Calculated properties

1. rhombohedral Ca3 S8 Sn1 Sr3 (R-3m), uniaxially strained by +3% along [11-20], zero transverse strain: r2SCAN (remark: without LO-TO splitting) top optical phonon 267 cm-1
2. Al (Fm-3m), -3.6% uniaxial strain along [111]: r2SCAN (remark: doubtful: the k-mesh, or the interpolation on it, may be too coarse) volume 16 Å³/atom; vs observed: unstrained Al (Fm-3m): volume 16.41 Å³/atom (diffraction)
3. orthorhombic Hf1 La1 N1 O2 (I212121): SevenNet-0 (machine-learned potential) volume 14 Å³/atom
4. orthorhombic Al4 Ta1 Ti1 (Amm2): HSE12 density of states within about 0.2 eV of the Fermi level 0.300 states/eV per atom
5. monoclinic Al1 Cu3 In2 O6 (C2/m): r2SCAN volume 12 Å³/atom
6. orthorhombic C1 Si2 Sn1 (Fmm2), +1.5% isotropic strain within the (010) plane: HISS calculated smallest direct gap 0.666 eV, energy relative to the unstrained cell 6.614 meV/atom, mean in-plane stress, positive in tension 3.741 GPa
7. orthorhombic Cu1 I5 Na4 (Immm): DD-RSH-CAM calculated band gap 4.8 eV
8. orthorhombic Ge1 O4 Zr1 (Cmmm), -3% isotropic strain within the (001) plane: PBEsol calculated band gap 1.5 eV